DFT results

| Crystal | Space group | System | Theory | Formation enthalpy [eV atom⁻¹] | experimental value |
|---|---|---|---|---|---|
| trigonal Mn2Ba2F11 | P32, #145 | - | r2SCAN+U | -3.30 | - |
| orthorhombic NbHfLaO5 | Pca21, #29 | - | DFT (r2SCAN) | -3.44 | - |
| Cs3LaBi2Se6 | C2/m | - | r2SCAN+rVV10 | -1.31 | - |
| orthorhombic SiS2 | Pmc21, #26 | no spin | r2SCAN+rVV10 | -0.70 | SiS2 (Ibam): formation enthalpy -250 kJ/mol (298 K, thermochemical tables) |
| orthorhombic InBa2F7 | Pnma, #62 | - | DFT (r2SCAN) | -3.66 | - |
| Ni3Mo8N12 | P312 | - | DFT (r2SCAN) | -0.40 | - |
| orthorhombic SmRb3Sb2 | Cmce, #64 | - | r2SCAN+rVV10 | -0.74 | - |
| cubic Ta3N4 | I-43d, #220 | - | DFT (r2SCAN) | -0.86 | - |
| orthorhombic Sn6Ag3As | Pmc21, #26 | - | DFT (r2SCAN) | 0.08 | - |
| Ta5Ni4Se2 | I4/mmm | - | r2SCAN+rVV10 | -0.36 | - |
| orthorhombic VOF | Pna21, #33 | - | r2SCAN+U | -2.80 | - |
| cubic TiOs2Ge | Fm-3m, #225 | - | DFT (r2SCAN) | -0.43 | - |
| Ba3Gd4O9 | R32 | - | DFT (r2SCAN) | -3.36 | - |
| monoclinic Ti2Se5 | P21/m, #11 | - | r2SCAN+rVV10 | -1.11 | - |
| BiPtS3 | P3 | - | r2SCAN+rVV10 | -0.39 | - |
| tetragonal Al2MnLa2SrO9 | I4/mmm, #139 | - | hybrid DFT (HSE06) | -3.06 | - |
| orthorhombic ZrSrSi | Pmmn, #59 | - | DFT (r2SCAN) | -0.62 | - |
| monoclinic InAsO4 | P2/c, #13 | no spin | r2SCAN+rVV10 | -1.61 | InAsO4 (phase not stated): formation enthalpy -233.8 kcal/mol (298 K) |
| CuCrO2 | R-3m | - | r2SCAN+U | -1.76 | formation enthalpy -670.8 kJ/mol (delafossite 3R, powder, 298 K, third-law analysis of literature emf data with measured heat capacity) |
| rhombohedral Nb2ScZnN5 | R3m, #160 | - | DFT (r2SCAN) | -1.00 | - |
| monoclinic Cu2O4Se | Cc, #9 | - | r2SCAN+U+rVV10 | -0.80 | - |
| tetragonal CuLiNaOF2 | I4/mmm, #139 | - | DFT (r2SCAN) | -2.11 | - |
| triclinic ScBO3 | P-1, #2 | - | DFT (r2SCAN) | -3.10 | - |
| cubic Fe2Co3Ba3O12 | Ia-3d, #230 | - | r2SCAN+U | -1.77 | - |
| orthorhombic SnYLaSe5 | Pmc21, #26 | no spin | r2SCAN+rVV10 | -1.59 | - |
| tetragonal ZrFe2O4 | I-4, #82 | - | DFT (r2SCAN) | -2.26 | - |
| tetragonal NbLa2O4 | I4/m, #87 | - | DFT (r2SCAN) | -3.22 | - |
| cubic ScRbCs2F6 | Fm-3m, #225 | - | DFT (r2SCAN) | -3.57 | - |
| monoclinic Ti2Pd3Mg2O12 | C2/m, #12 | - | r2SCAN+U | -1.90 | - |
| MgV2Se4 | Cm | - | r2SCAN+rVV10 | -1.06 | - |
| tetragonal ordered AuGa1.5Al0.5 | P4/nmm, #129 | - | DFT (r2SCAN) | -0.29 | - |
| ZrSn2O4 | P21/c | - | r2SCAN+rVV10 | -2.39 | - |